GLLB-SC gives B1 Ga1 N2 in P3m1, trigonal ((0001) in-plane biaxial strain of +1.6%) a computed smallest direct gap of 4.665 eV. DFT-r2SCAN predicts that LiSbO3 in R-3 has a computed smallest direct gap of 4.014 eV. GW (G₀W₀@PBEsol) gives wurtzite magnesium telluride a computed smallest direct gap of 3.481 eV. Experiment gives MgTe (P63mc) a band gap of 3.49 eV (β, wurtzite, direct). AM05 gives zinc-blende ZnS a computed smallest direct gap of 2.118 eV. In experiments on it, the band gap is 3.7 eV (sphalerite, 0 K). PBE0 predicts that zinc-blende InAs in F-43m has a computed smallest direct gap of 0.754 eV. Experiment gives it a band gap of 0.36 eV (sphalerite, at Γ). AM05 predicts that magnesium sulfide (MgS) in P6_3mc, hexagonal has a computed smallest direct gap of 3.472 eV. GW (G₀W₀@PBE) predicts that titanium orthosilicate (TiSiO4) in F-43m, cubic has a computed smallest direct gap of 7.177 eV. HSE06@PBE predicts that CuAu-ordered Ga2PAs ((100) in-plane biaxial strain of +1%) has a computed smallest direct gap of 1.384 eV. In experiments on GaP0.5As0.5 (alloy, F-43m), the smallest direct gap is 2.04 eV (polycrystal, 1e+17 carriers per cm³, 300 K, electroreflectance). HSE03 predicts that aluminum nitride (AlN) in P-6m2, hexagonal has a computed smallest direct gap of 2.989 eV. Measurements on AlN (F-43m) find a smallest direct gap of 5.93 eV (film, spectroscopic ellipsometry). DFT-PBEsol gives scandium aluminate (ScAlO3) in R32, rhombohedral (ε_[0001] = +1%, uniaxial) a computed smallest direct gap of 4.490 eV. GLLB-SC predicts that Mo1 Se8 W3 in Pmm2, orthorhombic ((010) in-plane biaxial strain of +3%) has a computed smallest direct gap of 1.373 eV. PBE0@PBE predicts that Se1 Te1 Zn2 in R3m, rhombohedral (ε_[0001] = +2%, uniaxial) has a computed smallest direct gap of 2.012 eV. When unstrained ZnSe0.5Te0.5 (alloy, F-43m) is measured, the band gap is 2.12 eV. PBEsol+SOC predicts that a nanosheet of molybdenum ditelluride (MoTe2) has a computed smallest direct gap of 1.062 eV. PBE0 gives Hg2 S1 Se1 in P3m1, trigonal (-2.25% biaxial (0001) strain at constant perpendicular cell length) a computed smallest direct gap of 0.687 eV. HSEsol predicts that a sheet of HfSSe (+1.5% biaxial strain in its plane) has a computed smallest direct gap of 2.368 eV. DFT (LDA) predicts that Al2 B3 N3 P2 in Cm, monoclinic (external pressure of 10 GPa) has a computed smallest direct gap of 1.421 eV.